First-principles data

| compound | space group | case | observed | theory | remark | result |
|---|---|---|---|---|---|---|
| rutile TiO$_{2}$ | P4$_{2}$/mnm, No. 136 | (001) surface, 7.4 Å film | TiO2 (rutile, P42/mnm): mean surface energy 2.2 J/m² (anhydrous surface) | PBE | doubtful: it includes the strain energy of another functional's geometry | surface energy 1.55 J/m2 |
| ordered Si$_{0.5}$Ge$_{0.25}$Sn$_{0.25}$ | P3m1, No. 156 | (11$\bar{2}$0) surface, 8.1 Å film, hydrogen-capped | - | r2SCAN | - | electron affinity 3.21 eV |
| Al2AsP | Pmc21 | (010) surface, 6.8 Å film | - | r2SCAN | - | ionization energy 5.59 eV |
| AuGaO$_{2}$ | P6$_{3}$/mmc, No. 194 | neutral antisite gallium on the gold sublattice ($\mathrm{Ga_{Au}}$), 32-atom cell, from the pure elements | - | PBE | - | formation energy -1.18 eV |
| wurtzite AlSb | - | - | AlSb (F-43m): volume 28.86 Å³/atom (diffraction) | PET-OMAD-S (machine-learned potential) | - | volume 29.1 Å³/atom |
| Hf$_{2}$TiC$_{3}$ | Immm, No. 71 | (010) surface, 9.0 Å film | - | PBEsol | - | surface energy 1.89 J/m2 |
| Pd2GeSi | Pmn21 | (010) surface, 11.6 Å film | - | PBEsol | - | density of states within about 0.2 eV of the Fermi level 0.471 states/eV per atom |
| Ti$_{3}$VO$_{8}$ | Cmmm, No. 65 | neutral titanium vacancy defect ($\mathrm{Va_{Ti}}$) (site 1 of 2), 24-atom cell | - | HSE06 | - | net spin moment of the cell 2 μB; largest spin moment on one atom 0.512 μB |
| gamma-LiAlO$_{2}$ | - | - | volume 10.43 Å³/atom (345 K, diffraction) | SevenNet-0 (machine-learned potential) | - | volume 10.8 Å³/atom |
| r-BN | - | sheet, 4 layers | - | non-SCC DFTB+LJ (tight binding) | - | mean electron effective mass 0.53 m_e |
| BaPb$_{2}$Zn$_{3}$O$_{6}$ | C2, No. 5 | - | - | PBEsol | - | hole mass (harmonic mean over directions) 1.526 m_e |
| Mg$_{3}$SSe$_{2}$ | P3m1, No. 156 | (11$\bar{2}$0) surface, 8.3 Å film | - | r2SCAN | - | surface energy 0.56 J/m2 |
| CrSiTe$_{3}$ | R$\bar{3}$, No. 148 | sheet, 1 layer | - | rev-vdW-DF2 | - | hole mass (harmonic mean over directions) 0.268 m_e; largest spin moment on one atom 3.022 μB |
| SnSiO4 | C2221 | neutral Sn vacancy, 24-atom cell | - | r2SCAN | - | net spin moment of the cell 4 μB; largest spin moment on one atom 0.667 μB |
| Cu$_{2}$InGaO$_{4}$ | P$\bar{3}$m1, No. 164 | - | - | PBEsol | doubtful | mean electronic relative permittivity 5.712; long-wavelength refractive index (mean over directions) 2.390 |
| rhombohedral CrBr$_{3}$ | - | - | optical gap 1.48 eV (1.6 K, photoluminescence) | r2SCAN | - | calculated band gap 1.95 eV |
| InS | P6$_{3}$/mmc, No. 194 | sheet, 1 layer | bulk InS (Pnnm): smallest direct gap 2.44 eV (single crystal, 300 K, optical measurements) | PBE0@PBE | - | calculated smallest direct gap 3.446 eV |
| stannite-type Cu$_{2}$ZnSnSe$_{4}$ | - | gallium on the tin site ($\mathrm{Ga_{Sn}}$), 1 in 4 | - | PBEsol | - | lattice constant a 5.623 Å; lattice constant c 11.32 Å; mean distance from the doped site to its 4 nearest neighbours 2.449 Å; change in volume per atom -1.565 % |
| face-centered cubic Rh | - | - | plasma energy 5.19 eV (from infrared Drude fit, optical); Rh (Fm-3m): product of resistivity and mean free path 4.5 10⁻¹⁶ Ω m² (film, by Fuchs' model, Fuchs-Sondheimer fit of resistivity against thickness) | PBEsol | - | density of states within about 0.4 eV of the Fermi level 1.348 states/eV per atom; Drude plasma energy (mean over directions) 10.22 eV; resistivity times mean free path, ρλ (mean over directions) 3.223 10⁻¹⁶ Ω m² |
| PbGeBi$_{2}$Te$_{5}$ | P1, No. 1 | - | - | PBEsol | - | hole mass (harmonic mean over directions) 0.190 m_e |
| ZrCuSi$_{2}$ | P4/nmm, No. 129 | - | - | r2SCAN | - | calculated band gap 0.00 eV |
| Pb$_{4}$CdSnTe$_{6}$ | P$\bar{3}$m1, No. 164 | indium on the lead site ($\mathrm{In_{Pb}}$) (site 2 of 2), 1 in 12 | - | PBE | - | substitution energy 0.39 eV |
| L10 FeNi | - | - | FeNi (alloy, Fm-3m): ordered moment 2.6 μB (for Fe, neutron diffuse scattering) | PBE | - | density of states within about 0.2 eV of the Fermi level 0.620 states/eV per atom; mean Fermi velocity 4.705 10⁵ m/s; spin polarisation near the Fermi level -35.45 %; largest spin moment on one atom 2.626 μB |
| GeSb$_{2}$Te$_{4}$ | - | sheet | - | PBEsol | doubtful | ionization energy 4.52 eV |
| Mg$_{3}$CuO$_{4}$ | Pm$\bar{3}$m, No. 221 | neutral oxygen vacancy defect ($\mathrm{v_{O}}$) (next to 6 Mg), 32-atom cell | - | PBEsol | - | density of states within about 0.4 eV of the Fermi level 0.261 states/eV per atom |
| CoNiSi$_{2}$ | Pmc2$_{1}$, No. 26 | (010) surface, 23.0 Å film | - | r2SCAN | - | work function 4.17 eV |
| ordered Zr$_{0.5}$Ti$_{0.5}$N | P$\bar{6}$m2, No. 187 | - | - | PBEsol | - | formation energy -1.83 eV/atom |
| K$_{4}$OI$_{2}$ | I4/mmm, No. 139 | (100) surface, 8.0 Å film | - | PBE | - | mean distance to the nearest neighbour 2.896 Å; distance between the film's outermost nuclei 5.707 Å; shortest distance between two atoms 2.583 Å |
| Ti | P6/mmm, No. 191 | neutral titanium vacancy ($\mathrm{v_{Ti}}$) (14-fold site), 36-atom cell, from the pure elements | - | GFN1-xTB (tight binding) | - | formation energy 0.76 eV |
| Lu2YN3 | Immm | - | - | PBE | doubtful | calculated band gap 0.00 eV |
| ordered Ta$_{0.5}$Nb$_{0.5}$P | Imm2, No. 44 | germanium on the phosphorus site ($\mathrm{Ge_{P}}$) (next to 4 Nb and 2 Ta), 1 in 18 | - | PBE | - | calculated gap between filled and empty levels 0.000 eV |
| Na$_{2}$CdSnTe$_{4}$ | I$\bar{4}$2m, No. 121 | (100) surface, 12.3 Å film | - | HSE06@PBE | - | calculated smallest direct gap 1.382 eV |